[HSEsol] Zn4NiCuGa2 (No. 123): average volume per atom = 13.7 A^3/atom
[DFT-PBEsol] Sc4In3Te (No. 65): average volume per atom = 24.1 A^3/atom
[DFT (LDA)] alpha-cristobalite germania: average volume per atom = 13.6 A^3/atom [experimental value: GeO2 (P42/mnm): volume = 9.26 Å³/atom (diffraction)]
[DFT-HSE06] delafossite LaCuO2 (R-3m), -1.5% biaxial strain in the (11-20) plane: average volume per atom = 17.8 A^3/atom [experimental value: unstrained LaCuO2 (R-3m): volume = 18.10 Å³/atom (diffraction)]
[PET-OMAD-S (machine-learned potential)] Mo3Pd2 (No. 139): average volume per atom = 14.8 A^3/atom
[r2SCAN+rVV10] PtVGeSi (No. 99): average volume per atom = 14.4 A^3/atom
[DFT-PBEsol] fcc iridium: average volume per atom = 14.0 A^3/atom [experimental value: volume = 14.15 Å³/atom (diffraction)]
[PET-OMat-S (machine-learned potential)] IrCo2NiSi4 (No. 47): average volume per atom = 11.7 A^3/atom